75R-SiC [R3m] by MS-B86bl => volume per atom 10 A^3/atom [expt.: volume = 10.34 Å³/atom (diffraction)]
Ga$_{5}$AlP$_{4}$Sb$_{2}$ [P3m1, #156] by PBEsol => volume per atom 23 A^3/atom
SrPd$_{5}$Ge$_{2}$ [Immm, #71], under 6 GPa by PBEsol => N(E) within ~0.2 eV of E$_{F}$ 0.383 states/eV per atom
VSe$_{2}$ [R3m, #160] by HSE06+D3(BJ) => computed VBM–CBM gap 0.0 eV